{"formula": "Mo7Ti", "sg": "No. 123", "xc": "DFT (r2SCAN)", "bulk modulus B [GPa]": 252}
{"formula": "Li4Cr5Ti3O16", "sg": "P2/m", "xc": "r²SCAN+U", "bulk modulus B [GPa]": 138}
{"formula": "AlNZr2", "sg": "No. 194", "xc": "DFT-PBEsol", "bulk modulus B [GPa]": 151}
{"formula": "O5Sc2Zr", "sg": "No. 63", "xc": "DFT (r2SCAN)", "bulk modulus B [GPa]": 167}
{"formula": "CaMn4O8", "sg": "No. 2", "xc": "r²SCAN+U", "bulk modulus B [GPa]": 96}
{"formula": "S2Zr5", "sg": "No. 15", "xc": "DFT (r2SCAN)", "bulk modulus B [GPa]": 125}
{"formula": "Ba3Ni2O6", "sg": "No. 139", "xc": "DFT (r2SCAN)", "bulk modulus B [GPa]": 104}
{"formula": "CTaW", "sg": "No. 156", "xc": "DFT (r2SCAN)", "bulk modulus B [GPa]": 300}
{"formula": "SbTeSe3", "sg": "P-1", "xc": "r²SCAN+rVV10", "bulk modulus B [GPa]": 26}
{"formula": "ordered HgSe0.25S0.75", "sg": "No. 215", "xc": "DFT (r2SCAN)", "bulk modulus B [GPa]": 55}
{"formula": "Ho6NpO12", "sg": "R-3", "xc": "DFT (r2SCAN)", "bulk modulus B [GPa]": 156}
{"formula": "gallium(II) telluride", "sg": "No. 160", "observed": "GaTe (C2/m): bulk modulus 36.1 GPa (high-pressure diffraction)", "xc": "r²SCAN+D4", "bulk modulus B [GPa]": 24}
{"formula": "BiSb3Te3", "sg": "No. 166", "xc": "r²SCAN+rVV10", "bulk modulus B [GPa]": 34}
{"formula": "WNi6Al", "sg": "P4/mmm", "xc": "DFT (r2SCAN)", "bulk modulus B [GPa]": 228}
{"formula": "Ca4CdS5", "sg": "No. 160", "xc": "DFT (r2SCAN)", "bulk modulus B [GPa]": 44}
{"formula": "BiGaMg14", "sg": "No. 187", "xc": "DFT (r2SCAN)", "bulk modulus B [GPa]": 42}